With PBE+D3(BJ), we obtain for gallium aluminum phosphide (GaAl2P3) (Cmc2_1) (Cmc21 order with 44% unlike pairs) (remark: doubtful: it includes the strain energy of another functional's geometry) a formation energy of -0.51 eV atom⁻¹.

Calculations on lithium tungsten chromium oxide (Li2WCr3O8) (Cmc2_1) with r²SCAN yield a computed gap between occupied and unoccupied bands at the sampled k-points (may overestimate the band gap, reported as 0 below 0.1 eV) of 0.25 eV.

With GFN1-xTB (tight binding), we obtain for InN (F-43m) (-3% biaxial strain in the (001) plane) (remark: without LO-TO splitting) a maximum zone-center phonon frequency (no LO-TO splitting) of 438 cm^-1. In experiments on InN (F-43m), the highest zone-centre phonon is 457 cm⁻¹ (film, Raman scattering).

With PET-OMat-S (machine-learned potential), we obtain for magnesium manganese zinc nitride (MgMnZnN3) (Cc) (+2.4% biaxial strain in the (100) plane, other dimensions held) a strain energy of 12.50 meV atom⁻¹ and a mean in-plane stress (negative in compression) of 6.706 GPa.

With r²SCAN+D3(BJ), we obtain for In8Te3Se3S2 (Pm) (+2% biaxial strain in the (001) plane) a maximum distance from Se to its first-shell neighbors of 2.711 Å and an ε⊥ (normal to the (001) plane) of -1.629 %.

With PET-OMat-S (machine-learned potential), we obtain for ordered Ta0.5Nb0.5C (P-6m2) (at 3 GPa) an average volume per atom of 11.2 Å³/atom.

Calculations on In3GaAsSb3 (Cm) (+0.75% uniaxial strain along [100]) with PET-OMat-S (machine-learned potential) yield an average volume per atom of 33.1 Å³/atom.

With r²SCAN, we obtain for intermetallic InBi (Pmmn) a density of states at the Fermi energy of 0.407 states/eV per atom and a mean Fermi velocity ⟨vF⟩ of 11.47 10⁵ m/s.

With PW91, we obtain for a sheet of TaNI a work function Φ of 3.49 eV.

Calculations on wurtzite GaAs (P63mc) (+1.5% biaxial strain in the (0001) plane, other dimensions held) with HSE yield a computed lowest direct bandgap of 1.081 eV. Measurements on unstrained GaAs (F-43m) find a band gap of 1.5 eV (300 K).

Calculations on Zr2TiGeO8 (Cm) (-3.6% biaxial strain in the (010) plane) with r²SCAN yield a lattice constant a of 11.32 Å, a unit cell dimension b of 3.994 Å, a lattice constant c of 7.129 Å, a crystallographic density Dx of 4.750 g cm⁻³, a mean nearest-neighbour distance of 1.857 Å and a minimum first-shell distance around Zr of 1.919 Å.

With SevenNet-l3i5 (machine-learned potential), we obtain for ordered Ge0.5Si0.5O2 (Cmmm) a lowest ω_opt(Γ) (< 0 if imaginary) of 190.1 cm^-1.

With PET-OMat-S (machine-learned potential), we obtain for intermetallic ScNbGa2 (P4/mmm) (remark: without LO-TO splitting) a maximum zone-center phonon frequency (no LO-TO splitting) of 239 cm^-1.

With DFT-LDA, we obtain for Si5C3Ge2 (I-4m2) (+3.6% uniaxial strain along [001]) a DOS near EF (about ±0.2 eV) of 0.246 states/eV per atom.

Calculations on Sn2SbAsTe5 (P3m1) with rev-vdW-DF2 yield a formation energy of -0.16 eV atom⁻¹.

Calculations on B2 RhAl with GGA-PBEsol yield an average volume per atom of 13.3 Å³/atom.

Calculations on iron zinc chromium oxide (FeZnCr4O8) (Cm) with PBE+U yield a net spin moment of 0.00 Bohr magnetons per atom.

With GGA-PBEsol, we obtain for hexagonal close-packed Zn (-1% uniaxial strain along [0001]) a mean transverse normal strain of 0.124 %.

Calculations on ordered InSb0.5As0.5 (P-4m2) (at 2 GPa) with r²SCAN yield a computed VBM–CBM gap of 0.00 eV. In experiments on InSb0.5As0.5 (alloy, zinc blende, F-43m), the band gap is 0.11 eV (film, 5 K, magneto-infrared transmission).

With GGA-PBE, we obtain for lead titanium niobium oxide (Pb2TiNbO6) (P4/mmm) (-2.25% biaxial strain in the (001) plane) a lattice constant a of 3.939 Å, a lattice constant c of 8.204 Å, a crystallographic density Dx of 8.492 g cm⁻³, a mean nearest-neighbour distance of 2.137 Å, a minimum first-shell distance around Ti of 1.970 Å and a maximum distance from Ti to its first-shell neighbors of 2.040 Å.

Calculations on intermetallic MgIn (Pm-3m) with WC yield an average volume per atom of 22.6 Å³/atom. Experimentally, MgIn (P4/mmm) has a volume of 23.03 Å³/atom (diffraction).

Calculations on PbAl2ZrO6 (P4/mmm) (on the lattice of BaAl2ZrO6) with r²SCAN (remark: doubtful) yield a directional harmonic mean hole mass ⟨1/mh*⟩⁻¹ of 0.738 m_0.

With MACE-MPA-0 (machine-learned potential), we obtain for boron carbide (B13C2) (-0.75% biaxial strain in the (10-10) plane) an average volume per atom of 7.3 Å³/atom.

With MACE-MPA-0 (machine-learned potential), we obtain for CsCl-type BeCo an average volume per atom of 8.7 Å³/atom. In experiments on it, the volume is 8.85 Å³/atom (diffraction).